Simulation summary

Compound; Symmetry; System; measured; Method; Remark; Result
KTaAs2; I-42d, tetragonal; +1.6% biaxial strain parallel to (001); -; DFT-PBEsol; -; lowest optical-branch frequency at the BZ center (negative for an imaginary mode) 16.94 cm⁻¹
TiAuAl; P6_3/mmc, hexagonal; -; -; DFT-PBEsol; -; K_0 145 GPa
Al3AsSb2; P3m1; -2.4% biaxial strain in the (0001) plane; -; r2SCAN+D3(BJ); -; calculated smallest valence-to-conduction band gap at the same k-point 0.968 eV
ScZr3Ge2; P-4m2, tetragonal; -; -; DFT-PBEsol; -; electrical resistivity at 300 K 60.0 μΩ-cm
AgInCl4; I-4, tetragonal; pressurized to 3 GPa; -; DFT (r2SCAN); -; "lowest optical-branch frequency at the BZ center (negative for an imaginary mode) 33.60 cm⁻¹; average ε_∞ 3.354; static refractive index n(0) averaged over directions 1.831"
CaMgAgAuGa; C2221; -; -; PET-OMAD-S (machine-learned potential); -; cell volume per atom 20.9 Å³ per atom
half-Heusler TiCoSb; -; +1.6% biaxial strain parallel to (001); -; GW (G0W0 from PBE); -; calculated smallest valence-to-conduction band gap at the same k-point 2.006 eV
ZnBeSe2; I-42d; -; -; r2SCAN+D3(BJ)-ATM; -; cell volume per atom 19.5 Å³ per atom
ScInGa2N4; P3m1; at 4.5 GPa; -; DFT-PBEsol; -; "lowest optical-branch frequency at the BZ center (negative for an imaginary mode) 73.18 cm⁻¹; directionally averaged lattice thermal conductivity κ_L at 300 K 50.23 W/m-K; lattice thermal conductivity perpendicular to the c axis at 300 K 62.49 W/m-K; lattice thermal conductivity parallel to c (300 K) 25.70 W/m-K; average κ_L at 300 K (isotopically pure) 52.54 W/m-K"
K2ScRuO6; Amm2; on the lattice of K2TiRuO6; -; revTPSS; -; "electronic density of states near the Fermi level (within about 0.2 eV) 0.424 states/eV per atom; spin polarization near E_F -41.03 %; highest spin magnetic moment among all atomic sites 0.434 μ_B"
WV; Pm-3m, cubic; -; -; PET-OMat-S (machine-learned potential); -; E_form -0.07 eV atom⁻¹
Mg2CdZnTe2Se2; Pmm2; -; -; DFT-PBEsol; -; cell volume per atom 28.7 Å³ per atom
TiNb2V2N5; P3m1, trigonal; -; -; DFT-PBEsol; -; "lowest optical-branch frequency at the BZ center (negative for an imaginary mode) 116.8 cm⁻¹; phonon contribution to the basal-plane electrical resistivity at 300 K 28.48 μΩ-cm; c-axis electron-phonon resistivity at 300 K 112.2 μΩ-cm; total EPC strength λ 0.226; electron mean free path λ (300 K) 8.861 nm"
Al; P6/mmm, hexagonal; -; Al (Fm-3m): volume = 16.41 Å³/atom (diffraction); DFT (r2SCAN); -; cell volume per atom 16.5 Å³ per atom
CaF2; Fm-3m; +2.25% shear strain between [001] and [110]; unstrained CaF2 (Fm-3m): band gap = 11.6 eV; hybrid DFT (HSE06); -; calculated band gap E_g 9.45 eV
In2Te3; I4_1md, tetragonal; -; -; DFT-PBEsol; without LO-TO splitting; highest phonon wavenumber at q = 0 (without LO–TO splitting) 201 cm⁻¹